First-principles data

Compound & Symmetry & Case & Theory & Result & measured \\
\hline
PbSnTe₂ & P4/mmm & - & r2SCAN & minimum swap energy ΔE_swap over pairs of unlike atoms -0.03 eV & - \\
ScWN3 & R3c & - & an optimally tuned hybrid (PBE-based, with a spin-orbit correction) & min. direct gap minus Eg (optimally tuned hybrid DFT) 0.03 eV & - \\
PdRh₂Se₄ & Fd-3m & neutral Se vacancy, selenium-rich environment & r2SCAN & formation energy 2.55 eV & - \\
Ba3SnO4 & Pmn21 & - & r2SCAN & ε∞ (r2SCAN) 4.57 & - \\
RaSr₂O₃ & P-3m1 & - & r2SCAN & elongation of the equilibrium morphology 1.011; degree of flatness of the equilibrium particle shape 1; relative area of the most exposed facet family in the Wulff construction 100 %; mean surface energy of the equilibrium morphology 0.46 J/m2; formation energy of a 5 nm nanoparticle -2.708 eV per atom; Wulff shape sphericity Ψ 0.81 & - \\
Zr2TiSi2 & P4/mbm & - & r2SCAN & largest site-resolved magnetic moment 0.78 Bohr magnetons; saturation magnetization 0.00 T; abs((N_↑ − N_↓)/(N_↑ + N_↓)) at EF 0.00 %; magnetic energy difference ΔE = E_other − EFM (lowest-energy other order) -31 meV per magnetic atom & - \\
Al4B6O15 & R3 & (4-3-11) surface & r²SCAN+rVV10 & γ_surf 1.47 J/m2 & - \\
rock-salt calcium selenide & - & - & HSE06 & calculated energy gap 3.00 eV & band gap = 3.85 eV \\